When Zr4AuGa (I422, no. 97) is calculated with HSE, the average volume per atom is 20.7 Å³/atom. We ran GGA-PBEsol on Mg2Zn3Se5 (I-4m2) and found that its average volume per atom is 23.8 Å³/atom. We ran MACE-MPA-0 (machine-learned potential) on Heusler FeCo2Ge (Fm-3m) (-0.8% uniaxial strain along [111]) and found that its average volume per atom is 11.7 Å³/atom. We ran r2SCAN+D3(BJ) on HgGaBr4 (P-1) (at 3 GPa) and found that its average volume per atom is 27.1 Å³/atom. We ran r²SCAN on MgCdZnO3 (P21/m, no. 11) and found that its average volume per atom is 10.7 Å³/atom. When Zn4AsPN6 (Cm, no. 8) is calculated with vdW-DF3-opt1, the average volume per atom is 11.0 Å³/atom. When SnGe5C2 (R3m) is calculated with GGA-PBEsol, the average volume per atom is 18.6 Å³/atom. We ran GGA-PBEsol on Sb2CrO2Se3 (I4/mmm, no. 139) and found that its average volume per atom is 17.5 Å³/atom. When InGaAlP3 (P63mc, no. 186) is calculated with r2SCAN+rVV10, the average volume per atom is 21.9 Å³/atom. When In5GaAs2Sb4 (C2, no. 5) is calculated with GGA-PBEsol, the average volume per atom is 31.3 Å³/atom. We ran MACE-MPA-0 (machine-learned potential) on Ge6SiC (R3m, no. 160) (-1% [0001] uniaxial strain) and found that its average volume per atom is 20.1 Å³/atom. We ran GGA-PBEsol on LuCuSi (P63mc) and found that its average volume per atom is 16.6 Å³/atom. Experimentally, LuCuSi (P63/mmc) has a volume of 17.33 Å³/atom (diffraction). When CaPd2Ge2 (I4/mmm, no. 139) is calculated with r2SCAN-L, the average volume per atom is 19.0 Å³/atom. When BaCdAu2Ag (F222, no. 22) is calculated with HSE, the average volume per atom is 25.4 Å³/atom. When CaAg2In (Fm-3m, no. 225) is calculated with GGA-PBEsol, the average volume per atom is 20.8 Å³/atom. We ran optB88-vdW on rock salt NbC (Fm-3m, no. 225) (+1.5% [111] uniaxial strain) and found that its average volume per atom is 11.5 Å³/atom. In the lab, unstrained NbC (Fm-3m) shows a volume of 11.16 Å³/atom (diffraction). We ran r²SCAN on CV2 (P-3m1, no. 164) (+3% [0001] uniaxial strain) and found that its average volume per atom is 11.0 Å³/atom. Experimentally, unstrained CV2 (Pbcn) has a volume of 10.99 Å³/atom (diffraction). We ran r²SCAN on Bi2VSbO8 (I-4) and found that its average volume per atom is 13.2 Å³/atom. When Ti3Al2 (R-3m, no. 166) is calculated with PET-OMat-S (machine-learned potential), the average volume per atom is 16.6 Å³/atom. We ran HSE on ZnCd2Al3Bi3Te3 (Cm) and found that its average volume per atom is 32.5 Å³/atom. When Y2AuCu (P4/mmm) is calculated with r²SCAN, the average volume per atom is 22.0 Å³/atom. We ran GGA-PBEsol on RuPd2NiGe2 (P-4m2, no. 115) and found that its average volume per atom is 14.1 Å³/atom. When Ag2HgZrSTe3 (Cm, no. 8) is calculated with GGA-PBEsol, the average volume per atom is 29.8 Å³/atom. When CdCu (P-6m2, no. 187) is calculated with PET-OMAD-S (machine-learned potential), the average volume per atom is 15.6 Å³/atom. We ran PET-MAD-S 1.6 (machine-learned potential) on In2Ga3Al2As7 (R3m, no. 160) and found that its average volume per atom is 24.4 Å³/atom. When BeO (P42/mnm) (-1% uniaxial strain along [110]) is calculated with DFT-LDA, the average volume per atom is 6.9 Å³/atom. When unstrained BeO (P42/mnm) is measured, the volume is 6.97 Å³/atom (diffraction). We ran BEEF-vdW on Cd6Zn2SSe7 (P3m1) and found that its average volume per atom is 28.4 Å³/atom. We ran HSE on Hf3V2In (Cmmm) and found that its average volume per atom is 19.9 Å³/atom. We ran r2SCAN+D3(BJ)-ATM on Cs2ScAlTe4 (C2, no. 5) and found that its average volume per atom is 42.3 Å³/atom. When Ni2SiO4 spinel is calculated with Hartree-Fock, the average volume per atom is 9.5 Å³/atom. Measurements on it find a volume of 9.30 Å³/atom (293 K, diffraction). When SO2 (P212121) (at 8 GPa) is calculated with r2SCAN+D3(BJ), the average volume per atom is 12.6 Å³/atom. Measurements on SO2 (Aea2) at ambient pressure find a volume of 18.45 Å³/atom (143 K, diffraction). We ran GGA-PBEsol on Mo3Co3Al2 (R32) (at 4 GPa) and found that its average volume per atom is 12.9 Å³/atom.